When cubic intermetallic LuNi4Al (space group F-43m, no. 216) is calculated with r2SCAN+rVV10, the volume per atom is 12.9 Å3/atom. When monoclinic As1 Mg2 Sb3 (space group C2, no. 5) is calculated with r2SCAN, the volume per atom is 29.3 Å3/atom. We ran BEEF-vdW on rhombohedral MgBiO3 (magnesium bismuth oxide) (space group R-3, no. 148) (+1% biaxial strain in the (10-10) plane) and found that its volume per atom is 14.3 Å3/atom. We ran PBEsol+D3(BJ) on rhombohedral BaSrTe2 (barium strontium telluride) (space group R3m, no. 160) and found that its volume per atom is 37.1 Å3/atom. We ran vdW-DF2 on tetragonal Ba2YO4 (barium yttrium oxide) (space group I4/mmm, no. 139) and found that its volume per atom is 19.7 Å3/atom. We ran r2SCAN on monoclinic Br1 I3 In2 K1 Na1 (space group Pm, no. 6) and found that its volume per atom is 39.9 Å3/atom. When trigonal S2 Se2 Ta1 W1 (space group P3m1, no. 156) is calculated with r2SCAN+D3(BJ), the volume per atom is 20.0 Å3/atom. We ran r2SCAN on monoclinic Ge3 Mo2 Si1 (space group C2, no. 5) and found that its volume per atom is 14.8 Å3/atom. When Au3Zn2 (space group C2/m) is calculated with PBEsol, the volume per atom is 15.7 Å3/atom. When orthorhombic BiMoN3 (bismuth molybdenum nitride) (space group Cmcm, no. 63) (-3% biaxial strain in the (001) plane) is calculated with r2SCAN, the volume per atom is 13.9 Å3/atom. We ran PBEsol on wurtzite BeO (+1.2% uniaxial strain along [1-100]) and found that its volume per atom is 6.9 Å3/atom. Measurements on unstrained BeO (P63mc) find a volume of 6.90 Å³/atom (diffraction). We ran r2SCAN on cubic spinel MgV2O4 (-1.6% uniaxial strain along [001]) (remark: not the ground state) and found that its volume per atom is 10.6 Å3/atom. Measurements on unstrained MgV2O4 (Fd-3m) find a volume of 10.66 Å³/atom (diffraction). We ran rVV10 on tetragonal F2 O2 Te1 (space group P4/mmm, no. 123) and found that its volume per atom is 18.9 Å3/atom. When orthorhombic Ge1 S1 Se1 (space group I212121, no. 24) is calculated with r2SCAN, the volume per atom is 26.2 Å3/atom. When rhombohedral Au2SnSb (gold tin antimonide) (space group R-3m, no. 166) (-0.75% biaxial strain in the (11-20) plane) is calculated with PBEsol, the volume per atom is 22.4 Å3/atom. We ran OFR2 on tetragonal CaAlAs (calcium aluminum arsenide) (space group I4/mmm, no. 139) and found that its volume per atom is 21.0 Å3/atom.